Simulation summary

A (10-11)-oriented surface of SmLu2Pd2 [R-3, #148] was studied in RPBE (remark: on (10−11), nearest to Lu), where its RPBE dissociative adsorption energy of H2 (adjacent fragments) equals -0.98 eV. Ta–V_O–La complex (threefold O site) in HfO2 at Δμ(O) = −1 eV was studied in HSE06 hybrid DFT, where its thermal trap depth (1st electron) equals 2.09 eV, its optical trap depth of the first electron equals 3.42 eV, its effective correlation energy U equals 0.280 eV and its binding energy E_bind equals 1.17 eV. Within r²SCAN+rVV10, KLaSbH [P4/nmm, #129] is found to have a mass density of 4.43 g/cm3, an energy above the convex hull of competing phases of 126 meV per atom, a cohesive energy of 3.37 eV per atom and a total density of states (TDOS) at E_F of 0.32 per eV per atom. Zr on nitride planes Al·Al·Al·Al·Al·Al·Al·Al·Al·Al·Ga on GaN at +0.5% strain, In in channel plane 4 was studied in our DFT code (LDA) (remark: planes in order from the GaN), where its sheet carrier concentration equals 43.4 10¹²/cm², its ⟨Φ_B⟩ equals 1.41 eV, its min. buckling of a nitride atomic layer equals 0.53 angstrom, its depth of the confined electron gas equals 7.13 angstrom and its intersubband spacing equals 0.959 eV. CuNbO3 [C2/m, #12] was studied in HSE06 hybrid DFT, where its calculated minimum direct energy gap equals 2.25 eV. In experiments on it, the smallest direct gap is 2.09 eV (powder, diffuse reflectance). Within a learned potential, on slabs that it relaxed and DFT didn't, BaSeO3 [P21/m] is found to have a ⟨γ⟩_Wulff (MLIP-relaxed slabs, not DFT-relaxed) of 0.43 J m-2, a fractional contribution of the dominant facet family to the Wulff surface area, using MLFF-relaxed rather than DFT-relaxed slabs of 45 %, a Wulff shape flatness (MLIP-relaxed slabs, no DFT relaxation) of 1.35, an equilibrium crystal shape (ECS) elongation from MLFF-relaxed slabs without DFT relaxation of 1.06 and a Wulff shape sphericity (MLIP-relaxed slabs, no DFT relaxation) of 0.85. Within r2SCAN meta-GGA, CsTeF5 [Pnma, #62] is found to have a total magnetic moment per atom of 0.00 μB/atom. Within r2SCAN meta-GGA, La3BiO4Se3 [Amm2] is found to have a total magnetic moment per atom of 0.00 μB/atom. Within r²SCAN+rVV10, K3Na3Tb2Cl12 [Ia-3d, #230] is found to have a formation enthalpy of -2.40 eV per atom. Within PET-MAD corrected by r²SCAN+rVV10, by classical dynamics, Tl2BiCu3Se4 [P-1, #2] (element: Cu, temperature: 600, vacancies: 0) is found to have a log₁₀ D*_Cu (600 K, perfect crystal, value or upper limit) of -5.05 log₁₀ of cm²/s, a log₁₀ Cu-ion conductivity (or upper bound) of the defect-free crystal at 600 K from MD with a DFT-corrected potential of -0.14 S/cm and an Arrhenius activation energy of copper diffusivity in the pristine bulk crystal from MD simulations using a DFT-corrected machine-learning potential of 0.12 eV. NaInF4 [I4_1/amd, #141] was studied in r2SCAN meta-GGA, where its formation enthalpy equals -2.90 eV per atom. Within PBEsol, quasi-harmonic to first order, La2CeO4S [R-3m, #166] is found to have an average linear thermal expansion coefficient at room temperature (PBEsol) of 10.4 ×10⁻⁶ K⁻¹, a PBEsol mean coefficient of linear thermal expansion (CLTE) between 300 and 1000 K of 11.3 ×10⁻⁶ K⁻¹ and a mode-averaged Grüneisen parameter at room temperature calculated with the PBEsol functional of 1.84. Within vdW-DF-cx, Li2TiCl6 [C2/m, #12] is found to have an average volume per atom of 21.5 Å3/atom. Within r²SCAN, with faces that a learned potential relaxed and DFT didn't, ErBiO3 [Pnma, #62] is found to have an energy of formation of a 5 nm nanocrystal based on surface slabs optimised with an ML potential instead of DFT of -2.436 eV per atom. PbGeO3 [R-3, #148] was studied in r²SCAN, averaged at 300 K, where its average hole effective mass equals 1.22 m0. A (103)-oriented surface of CaNiSiH [Pnma, #62] (non-spin-polarized) was studied in r²SCAN+rVV10, where its E_vac − E_F equals 3.49 eV. Within r2SCAN meta-GGA, LaAuO2 [R-3m, #166] is found to have a total magnetic moment per atom of 0.00 μB/atom. A (110)-oriented surface of Pt2CuAl [Fm-3m, #225] was studied in r2SCAN meta-GGA, where its E_vac − E_F equals 5.15 eV. Within HSE06 hybrid DFT, B4 MgSe is found to have a calculated minimum direct energy gap of 3.64 eV and a calculated electronic band gap E_g with SOC included of 3.52 eV. In experiments on MgSe (zinc blende, F-43m), the band gap is 4.05 eV (300 K). Ra2RuH6 [Fm-3m, #225] was studied in r²SCAN+rVV10, where its formation enthalpy equals -0.60 eV per atom. Within r2SCAN meta-GGA, CrOCl [Pmmn] (bands: r2scan) is found to have a frontier d-band width W of 1.88 eV, a maximum hopping amplitude t_max of the frontier d bands of 0.144 eV and a spread in frontier d-orbital energies ε_d of 0.24 eV. Within VASP (PBE+U), Zn in Al3Ga33N36 is found to have a capture barrier for holes of 0.0548 eV and a base-10 logarithm of the hole capture coefficient of -5.03 cm³/s. a solid solution of 30 mol% WS2 in MoS2, Nb-doped at a level of 10^20.7 cm⁻³, grown under hydrogen (10^−4 bar, 1100 °C, anion share 0.88) and thermally annealed at 675 °C was studied in our DFT code (r²SCAN) (remark: hydrogen from H2 or its compound with the anion, whichever gives it the lower chemical potential; an upper limit), where its log10 of the compensating charge density in e/cm³ equals 12. scheelite-type HfSiO4 [I4_1/a, #88] was studied in HSE06 hybrid DFT, where its calculated bandgap energy equals 6.76 eV. As measured, HfSiO4 (amorphous) has a band gap of 6.0 eV. Within VASP (PBE), Al3InP4 with a thickness of 1 µm and a doping concentration of 1 × 10¹⁵ cm⁻³ is found to have a V_BR of 61.3 V and an electron threshold energy for impact ionization of 2.89 eV. NaCl·H2O [Pmma, #51] was studied in r²SCAN+rVV10, where its E_ST(h⁺) equals 1.20 eV and its energy of the self-trapped hole level above the valence band maximum equals 3.09 eV. Within r²SCAN+rVV10, NaBa2IO6 [Fm-3m, #225] is found to have a formation enthalpy of -2.08 eV per atom. Within r2SCAN meta-GGA, BaPbGaF7 [P-1, #2] is found to have a total magnetic moment per atom of 0.00 μB/atom. An interstitial hydrogen atom (H_i) in PrHoAl4 [P6/mmm, #191] was studied in r2SCAN meta-GGA (remark: 4f moments left out), where its binding energy for single-H insertion equals 0.32 eV, its lattice volume expansion due to a single hydrogen interstitial equals 1.2 Å3 and its net spin moment change of the simulation cell after inserting one hydrogen atom equals 0.00 μB. Na3MgSbS [P4/nmm, #129] was studied in r²SCAN+rVV10, where its mass density equals 2.68 g/cm3, its energy above the convex hull of competing phases equals 19 meV per atom and its cohesive energy equals 2.79 eV per atom. Within VASP (PBEsol with hybrid band edges), Nb-doped MoS2 (10^19.42 cm⁻³) grown at 1100 °C with an anion share of 1 is found to have a log10 of the hole concentration in cm⁻³ of 18.22, an acceptor ionization energy of 0.177 eV, a solid solubility as log10(atoms/cm³) of 20.48 and a thermodynamic supersaturation of -0.697 eV. Within G₀W₀@r²SCAN, HgAs2O6 [P-31m, #162] (start: r²SCAN) is found to have a G0W0-corrected r2SCAN minimum direct band gap of 3.92 eV and a minimum direct gap minus fundamental gap from G0W0 on top of r2SCAN of 0.80 eV.